Lattice constant a: calculated and measured

LaRh2Ge2 (I4/mmm)
- lab: 4.184 Å (CeAl2Ga2 type)
- calculated, r²SCAN: 4.192 Å
- calculated, PBEsol: 4.151 Å

EuIr2Si2 (I4/mmm)
- lab: 4.084 Å (300 K, synchrotron powder diffraction)
- calculated, HSE06: 4.094 Å
- calculated, PBE: 4.115 Å
- calculated, PBEsol: 4.068 Å
- calculated, LDA: 4.042 Å
- calculated, B3LYP: 4.153 Å
- calculated, vdW-DF-cx: 4.083 Å
- calculated, r2SCAN+D4: 4.091 Å
- calculated, r²SCAN: 4.1 Å

Ba2MgN6C6O6 (R-3)
- lab: 6.979 Å (153 K, diffraction)
- calculated, HSE06: 6.972 Å

IrPSe (P213)
- lab: 5.798 Å (pyrite type, 298 K, ordered)
- calculated, HSE06: 5.798 Å

FeCo2Ge (Fm-3m)
- lab: 5.743 Å
- calculated, PBEsol: 5.646 Å

PrCu2Ge2 (I4/mmm)
- lab: 4.154 Å (CeAl2Ga2 type)
- calculated, PBEsol: 4.08 Å

Gd3Ni6Ga2 (Im-3m)
- lab: 8.921 Å (Ce3Ni6Si2 type)
- calculated, PBE+U: 8.954 Å

wurtzite AlN (P63mc)
- lab: 3.111 Å (wurtzite)
- calculated, SCAN: 3.101 Å
- calculated, r²SCAN: 3.107 Å
- calculated, PBE: 3.13 Å
- calculated, PBE0: 3.105 Å
- calculated, optB88-vdW: 3.123 Å
- calculated, HSE06: 3.105 Å
- calculated, MS2: 3.103 Å
- calculated, RPBE: 3.149 Å

LuAuGe (P63mc)
- lab: 4.377 Å (single crystal, 295 K, single-crystal X-ray diffraction)
- lab: 4.378 Å (X-ray diffraction)
- calculated, PBE: 4.448 Å
- calculated, PBEsol: 4.382 Å
- calculated, LDA: 4.347 Å

KPrTe2 (R-3m)
- lab: 4.597 Å (single crystal, single-crystal X-ray diffraction)
- calculated, PBEsol: 4.56 Å

NaCd4As3 (R-3m)
- lab: 4.455 Å (200 K, diffraction)
- calculated, r²SCAN: 4.474 Å

EuHCl (P4/nmm)
- lab: 4.074 Å (PbFCl type)
- lab: 4.07 Å (powder, Guinier X-ray diffraction)
- calculated, PBEsol: 3.913 Å